Calculated properties

| Compound | Space group | Functional | Volume [Å³ per atom] | observed |
|---|---|---|---|---|
| triclinic Cu2MnTi3P6O24 | P1, triclinic | r2SCAN+U | 12.2 | - |
| Li2Ti2CoIrSi2 | P-4m2 | r2SCAN | 12.4 | - |
| C6H7N3O | C2/c | r2SCAN+rVV10 | 8.6 | volume 9.77 Å³/atom (292 K, diffraction) |
| monoclinic ZrCuTlTe3 | P21/m, monoclinic | r2SCAN+rVV10 | 28.9 | - |
| C19H14F2O5 | P-1 | r2SCAN+rVV10 | 9.5 | - |
| monoclinic RuAg2TlF8 | P2/m, monoclinic | r2SCAN | 15.4 | - |
| tetragonal Pd5YSi | P4/mmm, tetragonal | r2SCAN | 16.3 | - |
| Ag3Pd3Se8 | R-3m | r2SCAN | 22.6 | - |
| Ca2Rh3P2 | C2/m | r2SCAN | 17.5 | - |
| rhombohedral ZnRu2MgY4 | R-3m, rhombohedral | r2SCAN | 21.6 | - |
| cubic GaIrRuFe | F-43m, cubic | r2SCAN | 13.4 | - |
| Y2GaSi3 | Imm2 | r2SCAN | 19.5 | - |